{"compound": "ferroelectric LiTaO3", "method": "r2SCAN+rVV10", "calculated VBM–CBM gap [eV]": 4.38, "expt.": "band gap 4.8 eV (powder, UV-vis diffuse reflectance)"}
{"compound": "BaBi2O4", "space_group": "C2/m", "method": "HSE06+D3", "calculated minimum direct energy gap [eV]": 3.71, "mass density [g/cm^3]": 8.05, "energy above the convex hull of competing phases [meV atom⁻¹]": -11}